DFT results

Formula & Symmetry & Case & Theory & Remark & Volume [Å³ per atom] & lab value \\
\hline
CdI2-type platinum dioxide & - & biaxial ε∥ = +3.6%, (0001) plane & PBE+D3(BJ) & - & 12.2 & - \\
K₅AgTe₃ & P6̄2m & - & PW91 & - & 44.3 & - \\
gamma-TaNO & - & - & PBEsol & - & 13.3 & volume 13.51 Å³/atom (diffraction) \\
PbSbAsO₆ & P3̄1c & biaxial ε∥ = -1.2%, (0001) plane & PBEsol & - & 13.6 & - \\
W2CSi & P-6m2 & - & revPBE & - & 12.8 & - \\
SnGeO₂ & P4/nmm & - & LDA & - & 14.7 & - \\
Fe3TeO6 & R3 & - & PBE & - & 11.4 & - \\
TaNb2VO10 & Pm & -0.75% uniaxial strain along [100] & PBE+D3(BJ) & - & 12.3 & - \\
2H-silicon carbide & - & - & SCAN & - & 10.3 & volume 10.34 Å³/atom (diffraction) \\
Ga₂AlSb₃ & C2/m & biaxial ε∥ = -2%, (001) plane & PET-OMat-S (machine-learned potential) & - & 23.1 & - \\
Si₂GeSn & Pm & biaxial ε∥ = +1.5%, (010) plane & r2SCAN & - & 24.7 & - \\
rock salt zirconium nitride & Fm3̄m & - & revPBE & - & 12.3 & volume 11.99 Å³/atom (diffraction) \\
α-SnO & P4/nmm & - & rVV10 & - & 18.7 & volume 17.46 Å³/atom (diffraction) \\
LiBiZr2Se6 & Pmm2 & at 2 GPa & PBEsol & - & 27.3 & - \\
InCuS & Pma2 & - & r²SCAN+rVV10 & doubtful: it relaxed to a cell whose proportions differ from the given one's by over 8% & 22.4 & - \\
MoReSe4 & P-6m2 & at 4.5 GPa & rev-vdW-DF2 & - & 18.7 & - \\
In₃GaTe₄ & I422 & biaxial ε∥ = +1.5%, (001) plane & PBE & - & 32.8 & - \\
BST50 & P4/mmm & biaxial ε∥ = +0.75%, (100) plane & rigid-ion Morse (force field) & - & 12.5 & - \\
CrS₂BiO₈ & Aem2 & - & PBE+U & - & 14.0 & - \\
SiGe₁₅ & P3m1 & biaxial ε∥ = -1%, (0001) plane & Tersoff (force field) & - & 22.1 & - \\
GeSi₃O₈ & C2/m & - & PBEsol & - & 8.3 & - \\
HfZr3O8 & P1 & -3% biaxial strain in the (001) plane & PBE & - & 11.6 & - \\
NaLi2Bi3S6 & C2/m & +3% biaxial strain in the (010) plane & r2SCAN & - & 23.4 & - \\
MoReS₄ & P6̄m2 & - & rev-vdW-DF2 & - & 17.7 & - \\
trigonal selenium & - & biaxial ε∥ = -1%, (112̄0) plane & PBE+D3(BJ) & - & 24.2 & unstrained Se (P3121): volume 27.26 Å³/atom (diffraction) \\
PbMnI₄ & R3̄m & - & LDA & - & 34.7 & - \\
cadmium fluoride & P3̄m1 & - & PBE+D3(BJ) & - & 13.6 & CdF2 (Fm-3m): volume 13.03 Å³/atom (diffraction) \\
vanadium nitride & P6₃mc & biaxial ε∥ = +0.5%, (0001) plane & SCAN & - & 10.6 & unstrained VN (Fm-3m): volume 8.79 Å³/atom (diffraction) \\
Sr2ZnWO6 & Fm-3m & at 4 GPa & PET-OMat-S (machine-learned potential) & - & 12.8 & Sr2ZnWO6 (Fm-3m) at ambient pressure: volume 12.59 Å³/atom (diffraction) \\
LiMg₇ & P6̄m2 & biaxial ε∥ = +0.5%, (0001) plane & PBEsol & - & 22.2 & - \\
AlBP₂ & Amm2 & - & rev-vdW-DF2 & - & 19.1 & - \\
hafnium silicate & P2₁/c & - & PBEsol+U & - & 10.0 & HfSiO4 (I41/amd): volume 10.73 Å³/atom (diffraction) \\